Computed values

formula; space group; system; method; remark; result; measured
Co5Pd; No. 155; -1% [1-100] uniaxial strain; SCAN; -; calculated bandgap 0.00 eV; -
HfNbCN; No. 160; in the TiNbCN lattice; PBE; -; "resistivity–mean free path product in the basal plane 7.467 10⁻¹⁶ Ω m²; out-of-plane (c-axis) ρλ product 12.59 10⁻¹⁶ Ω m²"; -
InGaSe2; No. 187; -; PBE+D3(BJ); -; calculated bandgap 0.41 eV; -
La2HgPbSi2; No. 44; -; PBEsol; -; "lattice parameter along the a axis 4.378 Å; b 4.566 Å; c 15.15 Å; mass density 8.133 g/cm3; average distance from each atom to its closest neighbor 2.793 Å; smallest first-neighbour distance of silicon 2.475 Å"; -
berthierite (FeSb2S4); -; +2.4% (001) biaxial strain; PET-OMAD-S (machine-learned potential); -; V/N 19.4 Å3/atom; unstrained FeSb2S4 (Pnma): volume = 21.65 Å³/atom (diffraction)
Li2H2SbCl; Pm; -; PBEsol; doubtful: it includes the strain energy of another functional's geometry; E_form -0.56 eV/atom; -
InScN2; No. 160; in the InGaN2 lattice; PBEsol; -; "average distance from each atom to its closest neighbor 2.039 Å; mean bond length between the Sc site and its 4 nearest neighbours 2.029 Å"; -
W2ZrC3; P-3m1; -; PET-MAD-S 1.6 (machine-learned potential); -; E_form -0.24 eV/atom; -
GaAs; P63/mmc; at 1.5 GPa; rev-vdW-DF2; -; V/N 23.9 Å3/atom; GaAs (F-43m) at ambient pressure: volume = 22.59 Å³/atom (diffraction)
GeBiSbTe4; No. 160; -; LDA; doubtful; average DOS within approximately ±0.2 eV of the Fermi level 0.206 states/eV per atom; -
HfTiS6; -; free-standing 2D crystal; HSE06; -; calculated minimum direct energy gap 1.501 eV; -
wurtzite InN; -; -3.6% (11-20) biaxial strain; WC; -; calculated bandgap 0.00 eV; unstrained InN (wurtzite, P63mc): band gap = 0.69 eV (0 K)
Au2ClBr; No. 156; -; PBEsol; -; V/N 24.9 Å3/atom; -
rock-salt AgCl; Fm-3m; +4.5% shear strain between [001] and [110]; HSE06@PBE; -; calculated minimum direct energy gap 4.446 eV; unstrained AgCl (Fm-3m): smallest direct gap = 5.1 eV (roughly, at an unstated temperature, from the absorption edge)
TcO2; P42/mnm; -; PBEsol; -; "average DOS within approximately ±0.2 eV of the Fermi level 0.628 states/eV per atom; relative energy E_rel (reference: P21/c structure) 46.87 meV/atom"; -
Mo4SSe4Te3; No. 156; -; vdW-DF-cx; doubtful: it includes the strain energy of another functional's geometry; E_form -0.51 eV/atom; -